Computed values

formula  space group  functional  result  lab value
Bi$_2$Th$_5$S$_{13}$  R-3m  r²SCAN+rVV10  ΔE$_f$ -1.69 eV per atom  -
K$_2$UO$_4$  I4/mmm  r²SCAN+rVV10  atomic volume 17.5 Å³/atom  volume = 17.62 Å³/atom (diffraction)
hexagonal Na$_3$Bi  P6$_3$/mmc  the RPA on formation and cohesion (on PBEsol's orbitals)  E$_f$ (RPA) -0.49 eV per atom; cohesive energy in the random-phase approximation 1.87 eV per atom  formation enthalpy = -190.5 kJ/mol
Nb$_2$Rh$_6$B  P6$_3$mc  r²SCAN  ΔE$_f$ -0.54 eV per atom  -